DFT results

At the DFT-r2SCAN level, tetragonal LaVO<sub>4</sub> shows a volume of 15.2 Å³ per atom. Measurements on LaVO4 (P21/c) find a volume of 13.91 Å³/atom (diffraction).
According to the study of a defect (r2SCAN, against HSE06's band edges), a N substitutional on O in Ag<sub>2</sub>ZrSiO<sub>5</sub> [#62] has a defect's formation energy in mid-gap, under the growth that favours it of 5.27 eV.
At the DFT-HSE06 level, Pa<sub>3</sub>AsN<sub>4</sub> [#63] shows a bulk modulus in HSE06 of 165 GPa, a shear modulus in HSE06 of 55 GPa and a Young's modulus in HSE06 of 149 GPa.
At the DFT-r2SCAN level, Er2Ru2Sn [C2/c] shows a volume of 20.9 Å³ per atom.
According to DFT-r2SCAN, Gd<sub>4</sub>CuHf<sub>2</sub>O<sub>12</sub> [#2] has a shear modulus of 72 GPa and a Young's modulus of 189 GPa.
According to DFT-HSE06, In<sub>3</sub>AlO<sub>6</sub> [#62] has a net moment of 0.00 μB per atom.
According to r2SCAN+rVV10, Cs<sub>2</sub>Rb<sub>3</sub>Na<sub>2</sub>Ag<sub>8</sub>V<sub>5</sub>O<sub>20</sub> [#23] has a mean electron mass of 1.45 electron masses.
According to RPBE, the (100) surface of MgCr<sub>3</sub>N<sub>4</sub> [#221] (slab: large) has an adsorption energy of H by RPBE of -0.49 eV, an adsorption energy of Cl by RPBE of -0.50 eV and an adsorption energy of H less that of Cl by RPBE of 0.01 eV.
At the r2SCAN+rVV10 level, MgBe<sub>4</sub>Se<sub>2</sub>S<sub>3</sub> [#36] shows a net moment of 0.00 μB per atom.
At the DFT-HSE06 level, CuAlO<sub>2</sub> [#33] shows a calculated least direct gap of 1.94 eV, a density of 4.58 g/cm³ and an energy above competing phases of 154 meV/atom. In experiments on CuAlO2 (rhombohedral, R-3m), the density is 5.104 g/cm³ (X-ray).
At the DFT-r2SCAN level, TiWC2 [R-3m] shows a density of 10.42 g/cm³, a cohesive energy of 7.47 eV/atom and a states at Fermi level of 0.285 per eV per atom.
At the DFT-r2SCAN level, Zr<sub>3</sub>GeO<sub>8</sub> [#121] shows an electronic permittivity of 4.79, a lowest optical vibration at Γ of 134 cm⁻¹ and a highest vibration at Γ, with the longitudinal shift of 792 cm⁻¹.
According to DFT-HSE06, Rb<sub>2</sub>Zn<sub>2</sub>O<sub>3</sub> [#14] has a calculated band gap of 3.05 eV.
According to DFT-r2SCAN, LaMoSbO<sub>6</sub> [#113] has a mean surface energy of the equilibrium shape of 0.27 J/m², a share of the equilibrium shape on its main form of face of 67 %, a flatness of the equilibrium shape of 4.05, an elongation of the equilibrium shape of 1, a sphericity of the equilibrium shape of 0.68 and a formation energy of a 5 nm particle of -2.381 eV per atom.
At the DFT-PBEsol level, RuOs [Pmma] shows a bulk modulus of 392 GPa.
According to r2SCAN+U, Cu<sub>3</sub>WO<sub>6</sub> [#205] has a shear modulus of 60 GPa and a Young's modulus of 157 GPa.
At the r2SCAN+rVV10, with faces that a learned potential relaxed and DFT didn't level, Tl2Mg3Te4 [P-3m1] shows a formation energy of a 5 nm particle, from slabs that a learned potential relaxed and DFT didn't of -0.670 eV per atom.
At the DFT-HSE06 level, Li<sub>8</sub>Hf<sub>3</sub>TiN<sub>8</sub> [#156] shows a calculated band gap with spin-orbit coupling of 2.37 eV.
At the r2SCAN+rVV10 level, Ba<sub>12</sub>Ga<sub>3</sub>AlTe<sub>2</sub>O<sub>24</sub> [#65] shows an energy of formation of -2.67 eV per atom.
According to r2SCAN+rVV10, Ca<sub>2</sub>Y<sub>2</sub>Te<sub>5</sub> [#164] has a bulk modulus of 31 GPa.
At the DFT-r2SCAN level, the (110) surface of Ag<sub>7</sub>CrO<sub>12</sub> [#216] (no spin) shows a surface energy of 0.64 J/m².
At the r2SCAN+rVV10, against HSE06's band edges level, H in an interstitial position in Mg<sub>4</sub>CdTe<sub>5</sub> [#156] shows a defect's deepest level, from the nearer band edge of 1.15 eV, a defect's donor level, below the conduction-band bottom of 1.15 eV, a defect's acceptor level, above the valence-band top of 1.34 eV and a formation energy of interstitial H⁺ at the valence-band top of 0.82 eV.
At the r2SCAN+rVV10 level, Hf9PdZn3Pb [P63/mmc] shows a density of 12.36 g/cm³, an energy above competing phases of 170 meV/atom, a cohesive energy of 5.31 eV/atom and a states at Fermi level of 0.93 per eV per atom.
At the r2SCAN+rVV10 level, Li<sub>2</sub>IrGa<sub>6</sub>As<sub>7</sub> [#5] shows a bulk modulus of 66 GPa.
At the the study of doping limits (r2SCAN+rVV10, against HSE06's band edges) level, Al<sub>3</sub>TeS<sub>2</sub> [#8] shows a n-type doping limit below the conduction-band bottom of -0.55 eV.
According to r2SCAN+rVV10, KBiWMoO<sub>8</sub> [#82] has a volume of 14.0 Å³ per atom.
According to DFT-r2SCAN, LiBaAs [#194] has a volume of 27.4 Å³ per atom.
At the DFT-r2SCAN level, CaZr<sub>2</sub>ON<sub>2</sub> [#129] shows a density of 5.90 g/cm³, an energy above competing phases of 62 meV/atom, a cohesive energy of 6.63 eV/atom and a states at Fermi level of 0.25 per eV per atom.
According to DFT-PBEsol, the (210) surface of FeB-type YPt [#62] has a surface energy of 1.21 J/m².
At the DFT-r2SCAN level, H in an interstitial position in Pt<sub>2</sub>SbTe [#59] shows a binding energy of one added H atom of 0.16 eV, a volume that one added H atom takes up of 12.5 Å³ and a change of the cell's net moment with one H atom added of 0.00 μB.
At the DFT-r2SCAN level, PaPt<sub>2</sub>In [#38] shows a net moment of 0.00 μB per atom.
According to r2SCAN+rVV10, the (011) surface of Ag<sub>2</sub>CdSnSe<sub>2</sub>S<sub>2</sub> [#5] has a surface energy of 0.46 J/m².